HSE06 run on brownmillerite Ca2Al2O5, Pt_Ca, 1 out of 8 finished: computed widest gap near the Fermi level = 3.785 eV, computed gap between filled and empty levels = 3.785 eV
r2SCAN-L run on Ag4SiSe4 (space group Cm), Pb_Ag (site 2 of 3), 1 out of 16 finished: computed widest gap near the Fermi level = 0.647 eV, computed gap between filled and empty levels = 0.000 eV
r2SCAN run on BaScAgS2Se (space group Cmcm), Cd_Ag, 1 out of 6 finished: computed widest gap near the Fermi level = 1.504 eV, computed gap between filled and empty levels = 0.000 eV
HSE06 run on MgCdHg6S8 (space group P-42m) finished: computed widest gap near the Fermi level = 1.059 eV, computed gap between filled and empty levels = 1.059 eV
HSEsol run on KCdCl3 (space group Imma), O_Cl (4-fold site), 1 out of 18 finished: computed widest gap near the Fermi level = 2.849 eV, computed gap between filled and empty levels = 2.849 eV, net spin moment of the cell = 1 μB, largest spin moment on one atom = 0.916 μB
HSE06 run on CdZn2S3 (space group R3m), Sb substituting for Zn (site 1 of 2), 1 in 8 finished: computed widest gap near the Fermi level = 0.529 eV, computed gap between filled and empty levels = 0.516 eV, net spin moment of the cell = 1 μB, largest spin moment on one atom = 0.347 μB
r2SCAN+D3(BJ)-ATM run on double perovskite Sr2LuNbO6, V_Sr^{×}, 40-atom supercell finished: computed widest gap near the Fermi level = 3.669 eV, computed gap between filled and empty levels = 0.000 eV
RS-DDH run on gamma-Mg2SiO4, Ge_Mg, 1 out of 8 finished: computed widest gap near the Fermi level = 4.359 eV, computed gap between filled and empty levels = 4.359 eV; vs expt.: undoped Mg2SiO4 (forsterite, olivine, Pnma): band gap = 8.8 eV (approximate)
HISS run on CdZn2S2Se (space group Cm), Se_i^{×}, 36-atom supercell finished: computed widest gap near the Fermi level = 2.415 eV, computed gap between filled and empty levels = 2.415 eV
HSE06 run on Mg3Cd2Zn3O8 (space group Cm) finished: computed widest gap near the Fermi level = 2.134 eV, computed gap between filled and empty levels = 2.134 eV
HSE06 run on NaSrLaF6 (space group P3), V_F^{×} (next to 8 F, 2 La, 1 Na and 1 Sr), 27-atom supercell finished: computed widest gap near the Fermi level = 6.591 eV, computed gap between filled and empty levels = 1.607 eV, net spin moment of the cell = 1 μB, largest spin moment on one atom = 0.062 μB
HSE06 run on Sc2PbZrO6 (space group R3), Pb_i^{×}, 30-atom supercell finished: computed widest gap near the Fermi level = 1.001 eV, computed gap between filled and empty levels = 0.778 eV
N12 run on Rb3KCu2P2 (space group Pm), V_P^{×} (8-fold site), 32-atom supercell finished: computed widest gap near the Fermi level = 0.781 eV, computed gap between filled and empty levels = 0.000 eV
HSE06 run on In4GaPAs4 (space group Cm), V_As^{×} (site 3 of 4), 30-atom supercell finished: computed widest gap near the Fermi level = 1.074 eV, computed gap between filled and empty levels = 0.000 eV
r2SCAN+D3(BJ) run on In2Te5 (space group C2/m) finished: computed widest gap near the Fermi level = 0.845 eV, computed gap between filled and empty levels = 0.845 eV
PBE0 run on Zn3Mo2O9 (space group P2_1/m), Rh_Zn (site 3 of 3), 1 out of 6 finished: computed widest gap near the Fermi level = 3.837 eV, computed gap between filled and empty levels = 3.837 eV, net spin moment of the cell = 1 μB, largest spin moment on one atom = 0.707 μB
HSE06 run on tetragonal Cu2CdGeSe4, Au_Cd, 1 out of 5 finished: computed widest gap near the Fermi level = 0.673 eV, computed gap between filled and empty levels = 0.000 eV; vs expt.: undoped Cu2CdGeSe4 (I-42m): band gap = 1.14 eV (powder, external quantum efficiency edge)
LDA run on ScInAl2N4 (space group P3m1), V_In^{×}, 32-atom supercell finished: computed widest gap near the Fermi level = 1.117 eV, computed gap between filled and empty levels = 0.000 eV
HSE06 run on CdZnS2 (space group Cm), V_Cd^{×} (site 1 of 2), 32-atom supercell finished: computed widest gap near the Fermi level = 2.139 eV, computed gap between filled and empty levels = 0.000 eV, net spin moment of the cell = 2 μB, largest spin moment on one atom = 0.357 μB
PBEsol run on BaRh4SO7 (space group R-3m), far pair finished: computed widest gap near the Fermi level = 0.865 eV, computed gap between filled and empty levels = 0.041 eV
mBJ run on C40 CrSi2 (space group P6_222), Te_Cr, with 4.17% tellurium finished: computed widest gap near the Fermi level = 0.235 eV, computed gap between filled and empty levels = 0.235 eV; vs expt.: undoped CrSi2 (P6222): band gap = 0.36 eV (single crystal, indirect, optical)
HLE17 run on AsSeS (space group P1), neutral Se vacancy (site 2 of 2), 36-atom cell finished: computed widest gap near the Fermi level = 1.649 eV, computed gap between filled and empty levels = 1.649 eV
DD-r2SCANH run on YScTa2O8 (space group C2), P_O (site 4 of 4), 1 out of 16 (remark: doubtful) finished: computed widest gap near the Fermi level = 2.236 eV
HSEsol run on CdZnSSe (space group P3m1) finished: computed widest gap near the Fermi level = 1.591 eV, computed gap between filled and empty levels = 1.591 eV; vs expt.: Cd0.5Zn0.5S0.5Se0.5 (wurtzite, P63mc): band gap = 2.45 eV (film, 300 K, optical transmission)